With PBE, we obtain for AlLiB4 (P6/mmm) a formation energy of -0.12 eV per atom.
Calculations on Ge4TeSe3 (R-3m) with r2SCAN+rVV10 yield a density of 5.44 g/cm³, an energy above competing phases of 8 meV/atom and a cohesive energy of 3.55 eV/atom.
With r2SCAN, we obtain for AlLi2RbF6 (Immm) a formation energy of -3.44 eV per atom.
Calculations on NiCs3O4 (I-42m) with r2SCAN yield a volume of 22.8 Å³ per atom.
With r2SCAN, we obtain for potassium aurate (C2/c) a volume of 20.0 Å³ per atom. Experimentally, KAuO2 (Pmmm) has a volume of 15.75 Å³/atom (diffraction).
Calculations on TiMnI4 (R-3m) with r2SCAN+U+rVV10 yield a calculated least direct gap of 1.97 eV.
With r2SCAN+rVV10, we obtain for CuBi2CsS4 (Cmc21) a formation energy of -0.67 eV per atom.
Calculations on FeTaB (P-62m) with r2SCAN yield a density of 12.49 g/cm³, an energy above competing phases of 32 meV/atom, a cohesive energy of 6.84 eV/atom and a states at Fermi level of 0.39 per eV per atom.
With r2SCAN, we obtain for perovskite lutetium chromite a weak magnetisation μ0M of 18.5 mT.
With a learned potential, which relaxed it where DFT didn't, we obtain for Cs2Cu3Mn2F12 (Cmmm) a volume, as a learned potential alone relaxes it of 18.00 Å³ per atom, a formation energy, as a learned potential alone relaxes it of -2.375 eV per atom and an energy above rivals, as a learned potential alone relaxes it of 103 meV per atom.
With a learned potential, which relaxed it where DFT didn't, we obtain for Ti2Ba2O5 (I4/mmm) a volume, as a learned potential alone relaxes it of 14.32 Å³ per atom, a formation energy, as a learned potential alone relaxes it of -3.134 eV per atom and an energy above rivals, as a learned potential alone relaxes it of 84 meV per atom.
With HSE06, we obtain for Ge2W5As2Te10 (P-6m2) a calculated least direct gap of 1.24 eV.